Simulation summary

rock-salt lithium iodide was studied in r2SCAN+rVV10, where its maximum phonon wavenumber equals 313 cm-1, its highest LO phonon frequency at Γ equals 287 cm-1, its phonon band center equals 127 cm-1, its Debye temperature from the first moment of the phonon density of states equals 243 K, its widest gap in the phonon density of states equals 51 cm-1 and its vibrational zero-point energy equals 23.5 meV per atom. Experiment gives it a Debye temperature of 200.5 K (calorimetric, low-temperature heat capacity). Mn2VO3(PO4) (space group Cm) was studied in r2SCAN+U, where its maximum phonon wavenumber equals 1113 cm-1, its highest LO phonon frequency at Γ equals 1113 cm-1, its phonon band center equals 424 cm-1, its Debye temperature from the first moment of the phonon density of states equals 813 K, its widest gap in the phonon density of states equals 147 cm-1 and its vibrational zero-point energy equals 78.8 meV per atom.